Calculated properties

| compound | symmetry | case | method | remark | result | experimental value |
|---|---|---|---|---|---|---|
| copper cobaltite | No. 227 | -0.8% biaxial strain in the (001) plane | DFT (PBE) | - | theoretical density 6.110 g cm⁻³; mean distance to the closest neighbouring atom 1.921 Å; shortest center-to-vertex distance in the O coordination polyhedron 1.913 Å; distance from O to its farthest first-shell neighbor 1.965 Å; lattice strain Δd/d_0 of the (001) planes 1.124 % | - |
| Li2Sn2O5 | No. 37 | - | HSE06@PBE | - | calculated lowest direct bandgap 3.584 eV | - |
| Y6TaNbO14 | No. 12 | +1.5% biaxial strain in the (010) plane | SevenNet-l3i5+D3(BJ) (machine-learned potential) | - | ΔE vs. the undeformed cell 5.862 meV atom⁻¹; avg. in-plane stress (+ = tension) 4.627 GPa | - |
| MoSSe | - | 2D sheet, +6% biaxial strain in its plane | LAK | doubtful | EA 4.83 eV | - |
| Pt4Ni4Ge3Ti5 | No. 6 | - | RPBE | doubtful: it includes the strain energy of another functional's geometry | ΔE_f -0.55 eV per atom | - |
| wurtzite beryllium telluride | No. 186 | - | DFT (PBE) | without LO-TO splitting | ω_max(Γ) 494 cm⁻¹ | BeTe (F-43m): highest zone-centre phonon = 461 cm⁻¹ (film, Raman scattering) |
| WMoAl10 | No. 149 | at 4 GPa | MS2 | - | density of states N(E) averaged over approximately E_F ± 0.4 eV 0.169 states/eV per atom | - |
| Ge4Se3S | No. 221 | - | MACE-MPA-0 (machine-learned potential) | without LO-TO splitting | ω_max(Γ) 99 cm⁻¹ | - |
| Mg2STe | No. 156 | - | HSE06@PBE | - | calculated E_g 2.16 eV | - |
| SnSSe | No. 12 | - | DFT-LDA | - | calculated lowest direct bandgap 0.878 eV | - |
| MgPtAs2 | R3m | - | DFT (PBEsol) | - | density of states N(E) averaged over approximately E_F ± 0.2 eV 0.588 states/eV per atom; average v_F 4.616 10⁵ m/s | - |
| tantalum nitride | No. 186 | at 8 GPa | r²SCAN+SOC | doubtful | average v_F 2.820 10⁵ m/s | - |
| PbZrO2Se | No. 123 | at 5 GPa | optB88-vdW | - | hole conductivity effective mass (directional harmonic mean) 0.164 m₀ | - |
| NiZrF6 | No. 225 | - | DFT (PBE) | - | maximum local spin moment 1.735 μB | - |
| ScCu2InO4 | No. 12 | +1% biaxial strain in the (010) plane | r2SCAN meta-GGA | - | calculated E_g 1.42 eV | - |
| Zr3S2Se4 | - | 2D sheet | DFT-LDA | - | valence band maximum below the vacuum level 5.83 eV | - |
| BaCdSe2 | No. 166 | at 6 GPa | DFT (PBE) | - | lattice constant a 4.298 Å; c 20.03 Å; theoretical density 6.337 g cm⁻³; mean distance to the closest neighbouring atom 2.925 Å; ⟨d⟩ from the Cd site to its 6 NNs 2.850 Å | - |
| ScHF2 | No. 123 | - | DFT (PBE) | - | cell volume per atom 15.9 Å³/atom | - |
| Au2SnBi | No. 187 | - | DFT (PBE) | doubtful | average v_F 8.272 10⁵ m/s | - |
| zinc-blende InAs | F-43m | +2% biaxial strain in the (001) plane, other dimensions held | GFN1-xTB (tight binding) | - | ΔE vs. the undeformed cell 7.385 meV atom⁻¹; avg. in-plane stress (+ = tension) 1.999 GPa | - |
| hexagonal lithium zinc antimonide | No. 186 | at 1.5 GPa | PBE+D3 | - | electron band mass 0.13 m₀ | - |
| TiGeN2O | No. 8 | +1.5% shear strain between [001] and [010] | r2SCAN meta-GGA | - | mean distance to the closest neighbouring atom 1.802 Å; shortest center-to-vertex distance in the O coordination polyhedron 1.760 Å; distance from O to its farthest first-shell neighbor 1.819 Å | - |
| In2GaPAs2 | P3m1 | - | DFT (PBEsol) | - | cell volume per atom 25.4 Å³/atom | - |
| indium monosulfide | No. 140 | at 2 GPa | r2SCAN meta-GGA | - | cell volume per atom 24.2 Å³/atom | InS (Pnnm) at ambient pressure: volume = 23.29 Å³/atom (diffraction) |
| TiTa | P4/mmm | - | DFT (PBEsol) | - | cell volume per atom 17.3 Å³/atom | - |
| Mg2CuO3 | No. 71 | -0.8% uniaxial strain along [010] | DFT (PBE) | - | cell volume per atom 9.6 Å³/atom | - |
| Sn2Cd2SeTe3 | No. 25 | +2.4% uniaxial strain along [001] | rev-vdW-DF2 | - | density of states N(E) averaged over approximately E_F ± 0.2 eV 0.220 states/eV per atom; ΔE vs. the undeformed cell 2.633 meV atom⁻¹; uniaxial stress σ (positive in tension) 1.200 GPa | - |
| rutile tantalum dioxide | - | - | r2SCAN meta-GGA | - | density of states N(E) averaged over approximately E_F ± 0.2 eV 0.373 states/eV per atom | - |
| Pb3ZrTi2O9 | No. 35 | - | r²SCAN+rVV10 | doubtful | electron band mass 1.19 m₀ | - |
| zinc germanium nitride | No. 156 | +2.25% biaxial strain in the (0001) plane | HSE06 hybrid DFT | - | calculated lowest direct bandgap 0.287 eV | unstrained ZnGeN2 (orthorhombic, Pna21): band gap = 3.3 eV |
| Cu2NbN2Br | No. 187 | - | DFT (PBEsol) | - | density of states N(E) averaged over approximately E_F ± 0.2 eV 0.745 states/eV per atom | - |
| MgGeN2 | R-3m | +2% biaxial strain in the (0001) plane, other dimensions held | vdW-DF-C09 | - | ΔE vs. the undeformed cell 12.53 meV atom⁻¹; avg. in-plane stress (+ = tension) 9.716 GPa | - |